formula & space group & case & method & remark & result & measured \\
\hline
trigonal TiNbC & #156 & -1% isotropic strain within the (0001) plane & GGA-PBE & - & lattice strain Δd/d$_{0}$ of the (0001) planes 0.499 % & - \\
colquiriite-type LiCaGaF$_{6}$ & - & - & r²SCAN & doubtful: it includes the strain energy of another functional's geometry & E$_{form}$ -3.42 eV per atom & - \\
rhombohedral AlCu & #166 & uniaxial [0001] strain of -1.2% & PW91 & - & volume per atom 13.6 A^3/atom & unstrained AlCu (C2/m): volume = 14.03 Å³/atom (diffraction) \\
zincblende cadmium selenide & - & uniaxial [001] strain of +1.5% & bond-order (force field) & - & volume per atom 27.7 A^3/atom & unstrained CdSe (P63mc): volume = 28.05 Å³/atom (diffraction) \\
cubic yttrium monoxide & #216 & +2% isotropic strain within the (110) plane & GGA-PBE & - & computed E$_{gap}$ 0.00 eV & - \\
tetragonal Al$_{3}$PAs$_{2}$ & #119 & - & mBJ & - & computed E$_{gap}$ 2.23 eV & - \\
IrRh & Pmmm & -1.5% uniaxial strain along [001] & r²SCAN & - & volume per atom 13.9 A^3/atom & - \\
trigonal TaWS$_{3}$Se & #156 & - & GGA-PBEsol & - & density of electronic states g(E) within roughly 0.2 eV on either side of the Fermi level 0.403 states/eV per atom & - \\